Calculated properties

CuZrP2 [P4/nmm] was studied in r2SCAN+D3(BJ)-ATM, where its density of states within about 0.2 eV of the Fermi energy equals 0.309 states/eV per atom.
Within HSE06, BaV₃O₈ [P2₁/m] is found to have a net spin moment of 0.08 Bohr magnetons per atom.
Within vdW-DF-cx, In2Sn [Fm-3m] (remark: doubtful: differences from other cells or methods may come from unequal k-meshes, smearings or other settings; without LO-TO splitting) is found to have a maximum zone-center phonon frequency (no LO-TO splitting) of 112 cm-1.
Within PBEsol, CrTiSiC₃ [P3m1] is found to have a calculated band gap of 0.00 eV.
Within PBEsol, Ir₂Ni [Cmcm] is found to have an atomic volume of 12.9 Å3/atom.
Within rev-vdW-DF2, La₂GeI₂ [R3̄m] (at 8 GPa) is found to have an atomic volume of 31.0 Å3/atom. Experiment gives La2GeI2 (R-3m) at ambient pressure a volume of 37.51 Å³/atom (diffraction).
NaAgC₂N₂ [R3̄m] was studied in LAK, where its median of the energy distribution of optical transitions equals 7.953 eV.
CsHI2 [I4/mcm] (-1% uniaxial strain along [100]) was studied in RS-DDH, where its calculated minimum direct energy gap equals 5.959 eV.
MnBeSe₂ [P4̄m2] (↑↑↓) was studied in PBEsol+U, where its net spin moment equals 0.42 Bohr magnetons per atom.
Within rev-vdW-DF2, Ti₆PtIn [Pm3̄] (at 3 GPa) is found to have an atomic volume of 16.3 Å3/atom.
ScIrCoGe [F-43m] (on the lattice of ScIrCoSn) was studied in v2-sregTM, where its density of states within about 0.2 eV of the Fermi energy equals 0.358 states/eV per atom, its average Fermi velocity equals 4.702 10⁵ m/s, its spin polarization P close to the Fermi level equals 71.41 % and its maximum site-projected spin moment equals 1.296 μ_B.
Within HSE06+D3(BJ), ZrMoSe4 [Cm] is found to have a calculated band gap of 0.00 eV.
Within PBEsol, TaMnRh₂ [P4/mmm] (remark: without LO-TO splitting) is found to have a maximum zone-center phonon frequency (no LO-TO splitting) of 277 cm-1.
Sc₂SiSe [Cmcm] was studied in r²SCAN, where its ΔEf equals -1.38 eV atom⁻¹.
PdCu5 [P-62m] was studied in PET-MAD-S 1.6 (machine-learned potential), where its second-order elastic constant C44 equals 45.28 GPa, its Hill-averaged Poisson ratio equals 0.328, its longitudinal sound speed in the polycrystalline material equals 4.572 km/s, its transverse wave speed cT in a polycrystalline solid equals 2.313 km/s and its Debye characteristic temperature from elastic data equals 336.0 K.
Cs₂MoI₃Br₃ [P3̄m1] (under biaxial strain of +2% in the (0001) plane) was studied in r2SCAN+rVV10, where its net spin moment equals 0.22 Bohr magnetons per atom.
Within PBEsol, V₃CuN [Pm3̄m] is found to have a density of states within about 0.2 eV of the Fermi energy of 1.023 states/eV per atom, an arithmetic mean of the Voigt and Reuss shear moduli of 94.24 GPa, a modulus of elasticity (Hill average) of 249.4 GPa, a second-order elastic constant C11 of 401.4 GPa, a second-order elastic constant C12 of 151.9 GPa and a second-order elastic constant C44 of 78.02 GPa.
CoGe [P63/mmc] was studied in TASK (remark: doubtful), where its average Fermi velocity equals 5.264 10⁵ m/s.
ordered AgCl₀.₅I₀.₅ [P3m1] (+1.5% strain applied along the [112̄0] axis) was studied in LDA, where its energy relative to the unstrained structure equals 0.265 meV atom⁻¹ and its uniaxial stress (+ tensile, − compressive) equals 0.231 GPa.
orthorhombic SiS2 [Ibam] (-3% biaxial strain in the (010) plane) was studied in HSE06+D3, where its largest Si–ligand distance in the first coordination shell equals 2.115 Å and its strain perpendicular to the (010) plane equals 2.138 %.
Within SevenNet-0+D3(BJ) (machine-learned potential), ordered Ga₀.₂₅Al₀.₇₅P [Pmm2] (under biaxial strain of +0.75% in the (100) plane) is found to have an atomic volume of 20.4 Å3/atom.
Within r²SCAN, ordered InBr₀.₈I₀.₂ [C2/m] is found to have a ΔEf of -0.77 eV atom⁻¹.
ordered Cs₁.₅Rb₀.₂₅K₀.₂₅HgP [Cm] (lattice fixed to that of Cs₆RbKAu₄P₄) was studied in r²SCAN, where its calculated band gap equals 0.00 eV.
InS [Pnnm] (+0.5% uniaxial strain along [001]) was studied in PBEsol+D3(BJ), where its calculated band gap equals 1.66 eV. Measurements on unstrained InS (orthorhombic, Pnnm) find a band gap of 2.11 eV (single crystal, 10 K, optical absorption).